Calculated properties

Formula, Space group, System, Functional, Remark, Result, experiment
Ca2MgMn2O7, "I4/mmm, No. 139", -, PBE+U, -, average volume per atom 11.2 Å3/atom, -
GaO4ScZn, "R3m, No. 160", in the InGaZnO4 lattice, PBEsol+U, -, theoretical energy gap 2.39 eV, -
SnGe3Se4, Cmmm, -, r²SCAN, doubtful: it includes the strain energy of another functional's geometry, E_f -0.20 eV per atom, -
GeSiCSn, P3m1, -, LDA, -, average volume per atom 18.1 Å3/atom, -
CoGeNiSi, "P21, No. 4", +1% isotropic strain within the (001) plane, PET-MAD-S 1.6 (machine-learned potential), -, energy relative to the unstrained structure 1.736 meV per atom; mean in-plane stress (negative in compression) 2.324 GPa, -
C2Cs2Pt, "P-3m1, No. 164", -, AM05, -, me* 0.32 m_0, -
chalcopyrite copper indium diselenide, "I-42d, No. 122", -, GGA-PBE, -, average volume per atom 25.5 Å3/atom, volume = 24.24 Å³/atom (diffraction)
Fe, I4/mmm, -1% biaxial strain in the (001) plane, GGA-PBE, -, average volume per atom 10.8 Å3/atom, "unstrained Fe (Im-3m): volume = 11.64 Å³/atom (10 K, diffraction)"
Hf2NbO8Zr, "Pmm2, No. 25", -, LDA, doubtful, average DOS within approximately ±0.4 eV of the Fermi level 0.259 states/eV per atom, -
MgY2Ge2, P4/mbm, +3% biaxial strain in the (100) plane, GGA-PBEsol, -, c 4.315 Å; density 5.107 g/cc; mean distance to the closest neighbouring atom 2.760 Å; smallest first-neighbour distance of magnesium 2.804 Å; maximum distance from Mg to its first-shell neighbors 2.933 Å; out-of-plane strain normal to (100) -1.978 %, -
rutile-type zinc fluoride, -, at 2.5 gigapascals, PET-OMAD-S (machine-learned potential), -, average volume per atom 11.4 Å3/atom, ZnF2 (P42/mnm) at ambient pressure: volume = 11.55 Å³/atom (diffraction)
PbCdSe2, Cm, on the lattice of PbZnSe2, r2SCAN+rVV10, -, me* 0.32 m_0, -
BiGe2S8Sb3, "C222, No. 21", -, MACE-MPA-0 (machine-learned potential), without LO-TO splitting, maximum zone-center phonon frequency (no LO-TO splitting) 263 cm-1, -
Al2RuTiW, "I4mm, No. 107", "ε_[100] = +1%, uniaxial", GGA-PBEsol, -, average volume per atom 14.6 Å3/atom, -
Bi2MnS4, -, 2D slab, AM05, -, total magnetic moment per atom 0.71 μB/atom, -
half-Heusler yttrium platinum bismuthide, -, -, GGA-PBE, -, length of lattice vector a 6.745 Å; density 10.67 g/cc; mean distance to the closest neighbouring atom 2.921 Å; smallest first-neighbour distance of yttrium 2.921 Å; maximum distance from Y to its first-shell neighbors 2.921 Å, "a = 6.652 Å (single crystal, 250 K, single-crystal X-ray diffraction)"